Crystal  Space group  Functional  Volume [Å³/atom]  experiment
Ba3InAs3  Pnma  r²SCAN  34.0  volume 32.86 Å³/atom (diffraction)